Calculated properties

| Crystal | Symmetry | Case | Theory | Remark | Result | measured |
|---|---|---|---|---|---|---|
| CdBeMg4Te6 | Cm | - | GGA-PBEsol | - | bulk modulus 40 GPa | - |
| BeTe | P42/mnm | - | r²SCAN | without LO-TO splitting | highest zone-center phonon 504 cm-1 | BeTe (F-43m): highest zone-centre phonon = 461 cm⁻¹ (film, Raman scattering) |
| Mg3BN3 | P4/mmm | at 8 GPa | r2SCANh | - | calculated smallest direct gap 1.459 eV | - |
| SrMoF6 | I4/m | - | r²SCAN | doubtful: the run may have ended in a false, metastable or unconverged electronic or spin state | density of states within about 0.2 eV of the Fermi level 0.716 states/eV per atom; spin polarisation near the Fermi level 100 % | - |